Calculated properties

AlB2-type ZrB2 was studied in GGA-PBE, where its calculated band gap Eg equals 0.00 eV.
Within LDA, rock salt PbS ((001) biaxial strain, ε∥ = +3.6%, ε⊥ = 0) is found to have a calculated direct gap Eg,dir of 0.194 eV. Measurements on unstrained PbS (rocksalt, Fm-3m) find a smallest direct gap of 0.41 eV (300 K).
Within GGA-PBEsol, MgZnO2 (P-6m2) (-1% isotropic strain within the (0001) plane) is found to have a directional harmonic mean hole mass ⟨1/mh*⟩⁻¹ of 1.001 m₀, a G_VRH of 50.68 GPa, a Young's modulus (Voigt–Reuss–Hill average) of 136.7 GPa, an elastic modulus C11 of 213.3 GPa and an elastic modulus C12 of 158.2 GPa.
delafossite CuGaO2 was studied in SCAN, where its calculated band gap Eg equals 1.23 eV. Measurements on CuGaO2 (R-3m) find a band gap of 2.55 eV (powder, optical absorption).
SrPb3Te4 (Pm-3m) was studied in SCAN, where its effective mass of electrons equals 0.14 m₀.
rock-salt BaTe (Fm-3m) (at 2 GPa) was studied in GGA-PBEsol, where its volume equals 39.7 Å³/atom. Experimentally, BaTe (Fm-3m) at ambient pressure has a volume of 42.62 Å³/atom (diffraction).
Within GGA-PBEsol, CrB-type NiB (at 12 gigapascals) is found to have a density of electronic states g(E) within roughly 0.2 eV on either side of the Fermi level of 0.267 states/eV per atom, an average Fermi velocity of 4.985 10⁵ m/s, a direction-averaged ωp of 5.085 eV and a (ρλ)_avg over directions of 10.62 10⁻¹⁶ Ω m².
Within PBEsol on HSE06 bands + SOC, InBN2 (P-4m2) is found to have an electron mobility averaged over all directions at 300 K of 719.3 cm²/Vs, a basal-plane electron mobility at 300 K of 729.9 cm²/Vs, a 300 K electron mobility along the crystallographic c-axis of 698.1 cm²/Vs, a directionally averaged hole mobility at 300 K of 85.33 cm²/Vs, a μh in the basal plane at 300 K of 86.76 cm²/Vs and a 300 K hole mobility along the crystallographic c axis of 82.47 cm²/Vs.
Within GGA-PBEsol, B4 MgS is found to have a volume of 22.5 Å³/atom. When MgS (Fm-3m) is measured, the volume is 17.61 Å³/atom (diffraction).
B8PN7 (P3m1) was studied in GFN1-xTB (tight binding), where its calculated band gap Eg equals 5.94 eV.
MgCuO2 (P-4m2) was studied in SCAN, where its calculated band gap Eg equals 0.37 eV.
Within GW (G₀W₀@LDA), rock salt SrS (Fm-3m) (at 2 gigapascals) is found to have a calculated band gap Eg of 3.95 eV. Measurements on SrS (Fm-3m) at ambient pressure find a band gap of 4.1 eV.